Computed values

| Crystal | Symmetry | System | Method | Result | measured |
|---|---|---|---|---|---|
| Mo2WTa | C2/m | - | DFT (r2SCAN) | a-axis lattice constant 5.530 Å; cell length b 8.971 Å; length of lattice vector c 2.775 Å; mass density 14.27 g/cm3; average distance from each atom to its closest neighbor 2.751 Å; interaxial angle β in the conventional cell 109.8 degrees | - |
| magnesite (MgCO3) | - | - | DFT (r2SCAN) | a-axis lattice constant 4.634 Å; length of lattice vector c 14.89 Å; mass density 3.033 g/cm3; average distance from each atom to its closest neighbor 1.450 Å; minimum distance from C to its nearest neighbors 1.289 Å; maximum distance from C to its first-shell neighbors 1.289 Å | a = 4.628, c = 15.055 Å (calcite-type rhombohedral, 300 K, hexagonal setting, energy-dispersive powder XRD), density = 3.04 g/cm³ (magnesite) |
| Sn3Si7 | I-4m2 | under uniaxial strain of +3% in the [110] direction | DFT (r2SCAN) | a-axis lattice constant 4.104 Å; length of lattice vector c 28.92 Å; mass density 3.771 g/cm3; average distance from each atom to its closest neighbor 2.483 Å; minimum distance from Sn to its nearest neighbors 2.571 Å; maximum distance from Sn to its first-shell neighbors 2.746 Å | - |
| CaNa2GeCl6 | R3 | under 1 GPa pressure | DFT (r2SCAN) | a-axis lattice constant 6.853 Å; length of lattice vector c 18.36 Å; mass density 2.478 g/cm3; average distance from each atom to its closest neighbor 2.678 Å; minimum distance from Ge to its nearest neighbors 2.653 Å; maximum distance from Ge to its first-shell neighbors 2.685 Å | - |
| Mg6SO3Se2 | P1 | biaxial ε∥ = +3%, (100) plane | DFT (r2SCAN) | a-axis lattice constant 6.090 Å; cell length b 6.404 Å; length of lattice vector c 6.606 Å; mass density 2.955 g/cm3; average distance from each atom to its closest neighbor 2.136 Å; minimum distance from Mg to its nearest neighbors 1.983 Å | - |
| ZrTi2GeO8 | Cmmm | - | hybrid DFT (HSE06) | a-axis lattice constant 6.464 Å; cell length b 6.551 Å; length of lattice vector c 6.038 Å; mass density 5.035 g/cm3; average distance from each atom to its closest neighbor 1.933 Å | - |
| SrO2 | Cmcm | under uniaxial strain of +2.25% in the [001] direction | DFT (r2SCAN) | a-axis lattice constant 5.124 Å; cell length b 8.233 Å; length of lattice vector c 5.003 Å; mass density 3.764 g/cm3; average distance from each atom to its closest neighbor 1.826 Å; minimum distance from O to its nearest neighbors 1.495 Å | unstrained SrO2 (I4/mmm): density = 4.78 g/cm³ |
| Ga2Al3O8 | C2/m | +1% biaxial strain in the (010) plane | DFT (r2SCAN) | a-axis lattice constant 9.825 Å; cell length b 5.676 Å; length of lattice vector c 4.945 Å; mass density 4.517 g/cm3; average distance from each atom to its closest neighbor 1.861 Å; minimum distance from Al to its nearest neighbors 1.870 Å | - |
| cristobalite-like GeSe2 | I-42d | - | DFT-PBEsol | a-axis lattice constant 5.787 Å; length of lattice vector c 9.611 Å; mass density 4.758 g/cm3; average distance from each atom to its closest neighbor 2.377 Å | a = 5.731, c = 9.691 Å (powder X-ray diffraction); GeSe2 (amorphous): density = 4.22 g/cm³ |
| MgZnS2 | Pna21 | - | DFT (r2SCAN) | a-axis lattice constant 6.775 Å; cell length b 7.841 Å; length of lattice vector c 6.362 Å; mass density 3.023 g/cm3; average distance from each atom to its closest neighbor 2.364 Å; minimum distance from Mg to its nearest neighbors 2.439 Å | - |
| ZrTiS6 | Pm | - | r2SCAN+D3(BJ) | a-axis lattice constant 5.065 Å; cell length b 3.520 Å; length of lattice vector c 8.892 Å; mass density 3.500 g/cm3; average distance from each atom to its closest neighbor 2.290 Å; interaxial angle β in the conventional cell 97.24 degrees | - |
| 15R-SiC | R3m | +0.8% biaxial strain in the (11-20) plane | hybrid DFT (HSE06) | a-axis lattice constant 3.090 Å; length of lattice vector c 38.01 Å; mass density 3.195 g/cm3; average distance from each atom to its closest neighbor 1.887 Å; minimum distance from Si to its nearest neighbors 1.886 Å; maximum distance from Si to its first-shell neighbors 1.904 Å | unstrained SiC (15-layer polytype, R3m): a = 3.08, c = 37.7 Å; unstrained SiC (15R, R3m): density = 3.21 g/cm³ |